DFT results

GeSb2Se2Te2 (space group R3m)
functional: MS2
remark: doubtful: the k-points may have missed a band edge, or a crossing of bands
calculated band gap: 0.17 eV

TaHf7Si8 (space group Pmmm)
functional: PET-OMAD-S (machine-learned potential)
remark: without LO-TO splitting
highest phonon wavenumber at q = 0 (without LO–TO splitting): 348 cm-1

rock-salt InN (space group Fm-3m)
functional: WC
mean density of states in a window of roughly ±0.2 eV centred on EF: 0.032 states/eV per atom

B2NAs (space group P-6m2)
functional: MS2
remark: doubtful: it includes the strain energy of another functional's geometry
ΔHf: 0.73 eV per atom

Mn6IrNi (space group P4/mmm)
functional: MACE-MPA-0 (machine-learned potential)
softest optical mode frequency at q = 0 (negative if unstable): 116.5 cm-1

TiTaW2 (space group P-3m1), uniaxial strain ε = +1% along [11-20]
functional: DFT-PBEsol
volume: 16.2 Å3/atom

zinc-blende gallium phosphide (space group F-43m)
functional: DFT-PBEsol
ΔE relative to the WZ phase: -8.52 meV per atom

Rb3MnZn2F9 (space group P63/mmc)
functional: PBE+U
magnetic moment: 0.33 μB per atom

Li3PS2Se2 (space group Fmm2), uniaxial strain ε = -4.5% along [001]
functional: DFT-PBE
maximum first-shell bond length around phosphorus: 2.229 angstrom
mean transverse normal strain: 0.954 %

β-pyrochlore CsOs2O6
functional: DFT-r2SCAN
cell length a: 10.15 angstrom
ρ_calc: 7.740 g/cc
average nearest-neighbor distance: 2.046 angstrom
shortest bond length from Os to its first coordination sphere: 1.907 angstrom
maximum first-shell bond length around osmium: 1.907 angstrom
experimental value: a = 10.148 Å (beta-pyrochlore, cubic, 300 K, powder XRD)

PtSn2Nb2S10 (space group Cm), +4.5% [001]/[010] shear strain
functional: PBE0@PBE
remark: doubtful: the cells may differ in a second way, such as a distortion that only some of them made, so their differences needn't come from the stated change
calculated smallest direct gap: 1.163 eV

YScIn2N4 (space group R-3m)
functional: DFT-PBEsol
mh* (harmonic average over directions): 0.608 m₀
shear modulus (VRH average): 96.18 GPa
VRH Young's modulus: 245.6 GPa
elastic stiffness constant C11: 350.9 GPa
elastic stiffness constant C12: 113.7 GPa

zirconium germanate (space group P21/c)
functional: MACE-MPA-0+D3(BJ) (machine-learned potential)
softest optical mode frequency at q = 0 (negative if unstable): 65.25 cm-1

ordered Si2.5Ge0.5N4 (space group Pm), +1.5% equibiaxial strain in (001)
functional: DFT-r2SCAN
maximum first-shell bond length around germanium: 1.841 angstrom
lattice strain perpendicular to the (001) planes: -1.078 %

cotunnite-type barium iodide, +4.5% equibiaxial strain in (001)
functional: DFT-PBEsol
remark: without LO-TO splitting
highest phonon wavenumber at q = 0 (without LO–TO splitting): 118 cm-1

wurtzite SiGe (space group P63mc)
functional: DFT-r2SCAN
remark: doubtful: it includes the strain energy of another functional's geometry
ΔHf: 0.03 eV per atom